{"compound": "HfWO4", "space_group": "P21/c", "method": "PET-OMat-S (machine-learned potential)", "atomic volume [Å³ per atom]": 12.6}
{"compound": "Al2PtCo", "space_group": "Pmc2_1", "method": "SevenNet-0 (machine-learned potential)", "remark": "doubtful: it relaxed to a cell whose proportions differ from the given one's by over 8%", "atomic volume [Å³ per atom]": 13.5}
{"compound": "SnPb4S5", "space_group": "R-3m", "method": "PET-OMat-S (machine-learned potential)", "atomic volume [Å³ per atom]": 26.6}
{"compound": "ε-InSe", "space_group": "P-6m2", "method": "PBE+D3(BJ)", "atomic volume [Å³ per atom]": 29.3}
{"compound": "ordered Sn0.5Ge0.5Sb", "space_group": "P-3m1", "method": "DFT (PBE)", "atomic volume [Å³ per atom]": 27.4}
{"compound": "PdNa2C2", "space_group": "P-3m1", "method": "DFT (PBEsol)", "atomic volume [Å³ per atom]": 18.0}
{"compound": "In3As2Sb", "space_group": "P3m1", "method": "DFT (PBEsol)", "atomic volume [Å³ per atom]": 30.3}
{"compound": "Ti", "space_group": "Fm-3m", "method": "DFT (r2SCAN)", "atomic volume [Å³ per atom]": 17.3, "experiment": "Ti (P63/mmc): volume = 17.66 Å³/atom (diffraction)"}
{"compound": "NiPt5Si3", "space_group": "Amm2", "method": "DFT (PBEsol)", "atomic volume [Å³ per atom]": 13.9}
{"compound": "AlF3", "space_group": "Pm-3m", "method": "DFT (r2SCAN)", "atomic volume [Å³ per atom]": 11.6, "experiment": "AlF3 (R-3c): volume = 10.90 Å³/atom (diffraction)"}
{"compound": "W", "space_group": "Im-3m", "method": "MACE-MPA-0 (machine-learned potential)", "atomic volume [Å³ per atom]": 16.0, "experiment": "volume = 15.85 Å³/atom (diffraction)"}
{"compound": "BaTaO3", "space_group": "Pm-3m", "method": "DFT (r2SCAN)", "atomic volume [Å³ per atom]": 13.8}
{"compound": "ordered Sn0.75Si0.25O2", "space_group": "Pmmm", "method": "rigid-ion Morse (force field)", "atomic volume [Å³ per atom]": 11.1}
{"compound": "Zr5SiSb3", "space_group": "P6_3/mcm", "method": "MACE-MPA-0 (machine-learned potential)", "atomic volume [Å³ per atom]": 21.1}
{"compound": "fcc Pt", "method": "PET-OMAD-S (machine-learned potential)", "atomic volume [Å³ per atom]": 15.0, "experiment": "volume = 15.09 Å³/atom (diffraction)"}
{"compound": "ordered KAl0.5In0.5Te2", "space_group": "I-42m", "method": "DFT (r2SCAN)", "atomic volume [Å³ per atom]": 34.1}
{"compound": "Li2TaNbO6", "space_group": "R3", "method": "AM05", "atomic volume [Å³ per atom]": 10.7}
{"compound": "cubic InN", "method": "vdW-DF-C09", "atomic volume [Å³ per atom]": 15.9, "experiment": "InN (P63mc): volume = 15.39 Å³/atom (diffraction)"}
{"compound": "ordered Al0.75In0.25", "space_group": "I4/mmm", "method": "DFT (PBEsol)", "atomic volume [Å³ per atom]": 18.9}
{"compound": "ordered BiSbSe0.5Te2.5", "space_group": "Pm", "method": "PET-OMat-S+D3(BJ) (machine-learned potential)", "atomic volume [Å³ per atom]": 32.0}
{"compound": "AlIn2NAs2", "space_group": "Imm2", "method": "DFT (PBE)", "atomic volume [Å³ per atom]": 21.9}
{"compound": "Hg2Cu2AuNaI8", "space_group": "F222", "method": "DFT (PBE)", "atomic volume [Å³ per atom]": 38.8}
{"compound": "ordered BaZr0.5Ti0.5O3", "space_group": "Fm-3m", "method": "PET-OMAD-S (machine-learned potential)", "atomic volume [Å³ per atom]": 13.5}
{"compound": "ordered Hf0.5Ti0.5N", "space_group": "P4/mmm", "method": "DFT (PBEsol)", "atomic volume [Å³ per atom]": 10.4}
{"compound": "SrCu2O3", "space_group": "Pmmn", "method": "DFT (r2SCAN)", "atomic volume [Å³ per atom]": 13.2}
{"compound": "Zn4SeS3", "space_group": "P-43m", "method": "PET-OMat-S (machine-learned potential)", "atomic volume [Å³ per atom]": 21.0}
{"compound": "Mo2N", "space_group": "R-3m", "method": "PET-MAD-S 1.6 (machine-learned potential)", "atomic volume [Å³ per atom]": 11.9, "experiment": "Mo2N (I41/amd): volume = 11.76 Å³/atom (diffraction)"}
{"compound": "Sn3Si5", "space_group": "R3", "method": "SevenNet-0 (machine-learned potential)", "atomic volume [Å³ per atom]": 23.4}
{"compound": "ordered SrHf0.5Ti0.5O3", "space_group": "I4/m", "method": "DFT (PBE)", "atomic volume [Å³ per atom]": 13.1}
{"compound": "ordered GaP0.5Sb0.5", "space_group": "R3m", "method": "PET-OMAD-S (machine-learned potential)", "atomic volume [Å³ per atom]": 24.1}
{"compound": "IrTiO4", "space_group": "Cmmm", "method": "SevenNet-l3i5 (machine-learned potential)", "atomic volume [Å³ per atom]": 10.9}
{"compound": "GaAu", "space_group": "Pnma", "method": "DFT (PBEsol)", "atomic volume [Å³ per atom]": 17.5, "experiment": "volume = 17.14 Å³/atom (diffraction)"}